Calculations on Ag5Sb (space group C2/m) with r2SCAN yield an average QTAIM charge of Ag of 0.00 e and an average QTAIM charge of Sb of 0.02 e.

With r2SCAN, we obtain for LaCu4Zn2 (space group I4/mmm) a number of electrons in occupied 3d states per Zn atom of 10 and a DOS-weighted average of E − EF over occupied Zn 3d states of -7.42 eV.

With r2SCAN, we obtain for V6FePt (space group Amm2) a site-averaged Fe spin moment (incl. induced contributions) of 2.28 μ_B.

Calculations on YScPtAu (space group P4mm) with r2SCAN yield a density of states at the Fermi energy of 0.69 per eV per atom.

Calculations on Ti3PdC (space group C2/m) with r2SCAN yield an average QTAIM charge of Ti of 1.30 e, an average QTAIM charge of Pd of -1.65 e and an average QTAIM charge of C of -2.26 e.

With r2SCAN, we obtain for LaIrGeP (space group P4/nmm) a density of states at the Fermi level with spin-orbit coupling of 0.34 per eV per atom.

With r2SCAN, we obtain for FeU2S5 (space group C2/c) an atomic volume of 20 Å³/atom.

Calculations on ordered FeAs0.5P1.5 (space group Pm) with r2SCAN yield a bulk-to-shear modulus ratio of 1.13, a speed of longitudinal sound waves of 8.10 km/s, a shear-wave speed cs of 5.16 km/s, an average speed of sound of 5.67 km/s, a characteristic Debye temperature Θ of 715 K and a κph,min of 1.8 W/m-K.

With r2SCAN, we obtain for Sr3H5Br (space group Cmcm) an electron effective mass of 0.79 mₑ.

Calculations on CsCoRhCl6 (space group C2) with r2SCAN+U+rVV10 yield a μ0M of 0.14 T.

Calculations on CuAu8Sn2 (space group Immm) with r2SCAN yield an Im ε_inter at ħω = 0.5 eV of 97, an Im ε_inter at ħω = 0.75 eV of 68, an Im ε_inter at ħω = 1 eV of 56, an Im ε_inter at ħω = 1.25 eV of 38, an Im ε_inter at ħω = 1.5 eV of 26 and an Im ε_inter at ħω = 2 eV of 15.

With r2SCAN+U, we obtain for brownmillerite-type Sr2MnGaO5 an atomic volume of 13 Å³/atom. Experimentally, Sr2MnGaO5 (Ima2) has a volume of 13.39 Å³/atom (diffraction).

Calculations on BaCuPS4 (space group I-4) with r2SCAN + SOC yield a hole-band spin splitting of 0.00 meV and an energy separation of the spin-split conduction bands of 6 meV.

Calculations on YZrIn2 (space group P4/mmm) with r2SCAN yield a number of electrons in occupied 5p states per In atom of 2.2 and a DOS-weighted average of E − EF over occupied In 5p states of -2.46 eV.

With r2SCAN, we obtain for Ba4Rh2In3 (space group C2/m) a 5d-projected local density of states at the Fermi level per eV per barium atom of 0.54, a 4d-projected local density of states at the Fermi level per eV per rhodium atom of 0.45, a 5s-projected local density of states at the Fermi level per eV per indium atom of 0.047 and a 5p-projected local density of states at the Fermi level per eV per indium atom of 0.46.

Calculations on C10H12N2OS2 (space group P-1) with r2SCAN + SOC yield a hole-band spin splitting of 0.00 meV, a spin-splitting parameter α of the valence band of 0.00 eV Å, an energy separation of the spin-split conduction bands of 0.00 meV and a spin-splitting coefficient αCB of 0.00 eV Å.

With r2SCAN+rVV10, we obtain for Fr2(OH)Br (space group P2_1/m) a VB1–VB2 splitting of 0.00 eV.

Calculations on Sc2ZrAlN (space group P4/mmm) with r2SCAN yield a density of states at the Fermi energy of 0.49 per eV per atom.

Calculations on Y3RhIn2Al3 (space group P-62m) with r2SCAN yield a wavelength at the reflectance minimum of 470 nm and a reflectivity at the dip of 44 %.

With r2SCAN, we obtain for CaBi2F8 (space group I4/mmm) a K0 of 67 GPa.

With r2SCAN, we obtain for VRuRhGa (space group P4mm) a ρλ figure of merit along the worst transport axis of 58.4 ×10⁻¹⁶ Ω m² and a spin polarisation of the current of 29 %.

With r2SCAN+rVV10, we obtain for C28H22Cl4N2Pt (space group P-1) a 24 component of the elastic stiffness tensor in Voigt notation of -3.2 GPa, a 25 component of the elastic stiffness tensor in Voigt notation of 0.6 GPa, a 26 component of the elastic stiffness tensor in Voigt notation of 0.2 GPa, a 34 component of the elastic stiffness tensor in Voigt notation of -2.0 GPa, a 35 component of the elastic stiffness tensor in Voigt notation of 1.0 GPa and a 36 component of the elastic stiffness tensor in Voigt notation of -1.2 GPa.

With r2SCAN, we obtain for Co2Pd9Au (space group P4/mmm) a mean Bader basin volume V_Bader of Co of 11.0 Å³, a mean Bader basin volume V_Bader of Pd of 15.2 Å³ and a mean Bader basin volume V_Bader of Au of 17.2 Å³.

With r2SCAN+U, we obtain for potassium manganese chloride (space group Pnma) a modulus of elasticity in shear of 13.1 GPa, a Young's modulus of 33.3 GPa, a Poisson's coefficient ν of 0.27, a mass per unit volume of 2.70 g/cm³, a bulk modulus under hydrostatic loading of 24.2 GPa and a universal elastic anisotropy (AU) of 0.54. As measured, KMnCl3 (tetragonal perovskite) has a density of 2.67 g/cm³ (flotation in toluene).

With r2SCAN, we obtain for Zr2VNi4As4 (space group Pm) an average QTAIM charge of Zr of 1.61 e, an average QTAIM charge of V of 1.12 e, an average QTAIM charge of Ni of -0.19 e and an average QTAIM charge of As of -0.89 e.

Calculations on CaPb2Br6 (space group R-3m) with r2SCAN shifted to the HSE06 gap + SOC yield an index of refraction at 589 nm for light polarized perpendicular to the c-axis of 2.26 and a c-axis refractive index at 589 nm of 2.18.

Calculations on ThB4O8 (space group C2/c) with r2SCAN yield an atomic volume of 9 Å³/atom.

Calculations on Nb2MoSn (space group P42/mmc) with r2SCAN yield a ħω_p (intraband, unscreened) of 2.49 eV, a minimum unscreened ħω_p over polarizations of 2.41 eV, a lowest plasmon frequency of 20.27 eV, a total solar absorptance of an opaque surface of 39 %, a VLT (10 nm film) of 16 % and a width of the hyperbolic frequency range of 0.00 eV.

With r2SCAN, we obtain for RaEu2F8 (space group C2/m) a Vzz at the Ra nucleus of 7.30 ×10²¹ V/m² and an asymmetry parameter of the electric field gradient at Ra of 0.03.

Calculations on BaSbO2F (space group Cmcm) with HSE06 yield a calculated band-gap energy of 4.0 eV.

With r2SCAN, we obtain for SrMgAgIn2 (space group Imm2) a minimum Ag–In interatomic distance of 2.75 Å, a minimum Mg–Ag interatomic distance of 2.82 Å and a minimum Sr–Ag interatomic distance of 3.52 Å.

Calculations on VNi6Ir (space group Amm2) with r2SCAN yield a density of states at the Fermi energy of 0.94 per eV per atom.